Simulation summary

LiGa₃ (space group I4/mmm, tetragonal), nonmagnetic calculation by r²SCAN -> mass density 5.56 g/cc, crystal binding energy relative to isolated atoms 2.67 eV per atom, density of states at the Fermi energy 0.274 per eV per atom
CsBS2 (space group I4/mcm) by r²SCAN -> r2SCAN high-frequency relative permittivity 2.97
sodium vanadium trioxide (space group R3̄, rhombohedral) by r²SCAN -> calculated minimum direct energy gap 2.97 eV; vs expt.: NaVO3 (C2/c): band gap 3.1 eV (powder, 295 K, diffuse reflectance)
BeB2CN4 (space group Cm) by r2SCAN+rVV10, averaged at 300 K -> average effective mass of holes 1.07 mₑ
antimony selenide iodide (space group F4̄3m, cubic) by r2SCAN+rVV10 -> mass density 5.09 g/cc, formation energy with respect to competing phases 39 meV per atom, crystal binding energy relative to isolated atoms 2.64 eV per atom; vs expt.: SbSeI (Pnma): density 5.88 g/cm³ (298 K, X-ray)
IrOBr2 (space group Immm) by r2SCAN, from the optical spectrum -> ωp,intra 4.15 eV
KLa₂CuTeS₃ (space group Cmcm, orthorhombic) by HSE06 -> calculated band gap Eg 1.28 eV
CaNiAs (space group P6₃/mmc, hexagonal) by PBEsol -> E_form -0.83 eV per atom
Rh2Cu2Sb (space group R-3m) by r2SCAN+rVV10 -> mass density 10.57 g/cc, crystal binding energy relative to isolated atoms 4.66 eV per atom, density of states at the Fermi energy 0.611 per eV per atom
Ca₄Rh₆InP₆ (space group Im3̄m, cubic) by PBEsol -> magnetic moment 0.00 Bohr magnetons per atom
paraelectric antimony sulphoiodide (space group Pnma, orthorhombic) by r2SCAN+rVV10 with independent particles and r2SCAN+rVV10's gap, at long wavelengths -> long-wavelength birefringence in the independent-particle approximation 0.697, static refractive index in the independent-particle approximation 3.23; vs expt.: SbSI (phase not stated): refractive index 3.2 (single crystal, middle principal value, typical value)
BiTe₃ (space group R3̄m, rhombohedral), element: Te by r2SCAN, with a core hole -> average Te 3d5/2 binding energy (core-hole method) 572.47 eV, range of Te 3d5/2 core-level binding energies across sites 1.77 eV
BiSbTeS₂ (space group R3m, rhombohedral) by r2SCAN+rVV10 -> mass density 6.23 g/cc, formation energy with respect to competing phases 21 meV per atom, crystal binding energy relative to isolated atoms 3.11 eV per atom
CaThTcH₆ (space group F4̄3m, cubic) by r²SCAN (remark: the magnetic order is undecided) -> magnetic moment 0.05 Bohr magnetons per atom
LuCoC (space group P42/mmc) by r2SCAN+rVV10 -> cell volume per atom 14.1 A^3/atom
ThRuBi (space group F-43m) by r2SCAN+rVV10 -> E_form -0.46 eV per atom
AgCuO₂ (space group C2/m, monoclinic) by r2SCAN+rVV10 -> mass density 7.28 g/cc, formation energy with respect to competing phases 32 meV per atom, crystal binding energy relative to isolated atoms 3.77 eV per atom, density of states at the Fermi energy 0.15 per eV per atom
Ga₂GeI₂ (space group P3m1, trigonal) by r2SCAN+rVV10 -> E_form -0.15 eV per atom
Na₄CdAs₂ (space group R3̄m, rhombohedral) by HSE06 -> calculated band gap Eg 1.03 eV
SnAs₂O₆ (space group P3̄1m, trigonal) by a calculation of effective masses (r2SCAN on HSE06's structure, without spin-orbit coupling) -> average effective mass of holes with the r²SCAN functional 0.59 mₑ, DOS effective mass of electrons mde 0.34 mₑ, electron effective mass in the lightest direction 0.31 mₑ, maximum directional electron effective mass 0.38 mₑ, energy separation to the next conduction band at the CBM 2.25 eV, DOS effective mass md* for holes 0.99 mₑ
niobium dioxychloride (space group P2₁/m, monoclinic) by r2SCAN+D4 -> E_form -2.52 eV per atom
NaMgAs (space group P4/nmm, tetragonal) by r²SCAN -> me* 0.17 mₑ
B2S3 (space group P-6c2) by r2SCAN+rVV10 -> cell volume per atom 21.7 A^3/atom; vs expt.: B2S3 (P21/c): volume 20.04 Å³/atom (diffraction)
AgAlTe2 (space group P-4m2) by r2SCAN+rVV10 -> calculated band gap Eg 1.08 eV; vs expt.: AgAlTe2 (I-42d): band gap 2.27 eV